{"formula": "Ga6AlPAs6", "sg": "R3m", "xc": "DFT-HSE06", "theoretical widest gap near the Fermi level [eV]": 1.618, "theoretical gap between filled and empty levels [eV]": 1.618}
{"formula": "In3GaN4", "sg": "I-42m", "case": "Sn substituting for In (site 2 of 2), 16.7% Sn", "xc": "DFT-HSE06", "theoretical widest gap near the Fermi level [eV]": 0.514, "theoretical gap between filled and empty levels [eV]": 0.000}
{"formula": "orthorhombic Ga₇P₅As₂", "sg": "Imm2", "case": "Pb-on-Ga substitution (site 4 of 4), 1 in 14", "xc": "DFT-HSE06", "theoretical widest gap near the Fermi level [eV]": 0.880, "theoretical gap between filled and empty levels [eV]": 0.000}
{"formula": "monoclinic Cd₂Zn₄S₃Se₃", "sg": "Pm", "case": "Sb-on-Se substitution (site 2 of 3), 1 in 6", "xc": "DD-r2SCANH", "remark": "doubtful: the run may have ended in a false, metastable or unconverged electronic or spin state", "theoretical widest gap near the Fermi level [eV]": 0.848, "net spin moment of the cell [μB]": 0.000, "largest spin moment on one atom [μB]": 0.000}
{"formula": "Ba2Ga4PSe7", "sg": "P2", "case": "far pair", "xc": "HISS", "remark": "doubtful", "theoretical widest gap near the Fermi level [eV]": 1.212}
{"formula": "monoclinic Ag₂Zn₂TeO₆", "sg": "C2/m", "case": "Ga-on-Zn substitution, 1 in 8", "xc": "DFT-HSE06", "theoretical widest gap near the Fermi level [eV]": 1.804, "theoretical gap between filled and empty levels [eV]": 0.000}
{"formula": "monoclinic Ga₂AlAsSb₂", "sg": "Cm", "xc": "DFT-PBEsol", "theoretical widest gap near the Fermi level [eV]": 0.254, "theoretical gap between filled and empty levels [eV]": 0.254}
{"formula": "NaCrSi₂O₆ pyroxene", "xc": "DD-r2SCANH", "theoretical widest gap near the Fermi level [eV]": 6.726, "theoretical gap between filled and empty levels [eV]": 6.726, "largest spin moment on one atom [μB]": 2.607, "measured": "ordered moment = 2.3 μB (for Cr)"}
{"formula": "rhombohedral Na₂CdSnCl₆", "sg": "R3", "case": "neutral antisite Cd on the Na sublattice (site 2 of 2), 30-atom cell", "xc": "r2SCAN+D3(BJ)", "theoretical widest gap near the Fermi level [eV]": 1.896, "theoretical gap between filled and empty levels [eV]": 0.643}
{"formula": "chalcopyrite AgInTe₂", "case": "Sb-on-In substitution, 1 in 10", "xc": "DFT-r2SCAN", "theoretical widest gap near the Fermi level [eV]": 0.617, "theoretical gap between filled and empty levels [eV]": 0.617, "measured": "undoped AgInTe2 (I-42d): band gap = 1.04 eV"}
{"formula": "triclinic Cd₄Zn₂SeTe₅", "sg": "P1", "xc": "DFT-r2SCAN", "theoretical widest gap near the Fermi level [eV]": 0.898, "theoretical gap between filled and empty levels [eV]": 0.898}
{"formula": "rhombohedral Na₂ScAgCl₆", "sg": "R3", "xc": "DFT-HSE06", "theoretical widest gap near the Fermi level [eV]": 4.635, "theoretical gap between filled and empty levels [eV]": 4.635}
{"formula": "Hg3ZnTe4", "sg": "R3m", "xc": "DFT-HSE06", "theoretical widest gap near the Fermi level [eV]": 0.277, "theoretical gap between filled and empty levels [eV]": 0.277}
{"formula": "orthorhombic InGa₂AlAs₄", "sg": "Amm2", "xc": "DFT-HSE06", "theoretical widest gap near the Fermi level [eV]": 1.199, "theoretical gap between filled and empty levels [eV]": 1.199}
{"formula": "monoclinic BeAs₂", "sg": "C2/c", "xc": "DFT-HSE06", "theoretical widest gap near the Fermi level [eV]": 1.061, "theoretical gap between filled and empty levels [eV]": 1.061}
{"formula": "monoclinic RbFeSe₂", "sg": "C2/c", "case": "neutral Se vacancy, 32-atom cell", "xc": "DFT (LDA)", "remark": "doubtful", "theoretical widest gap near the Fermi level [eV]": 0.351}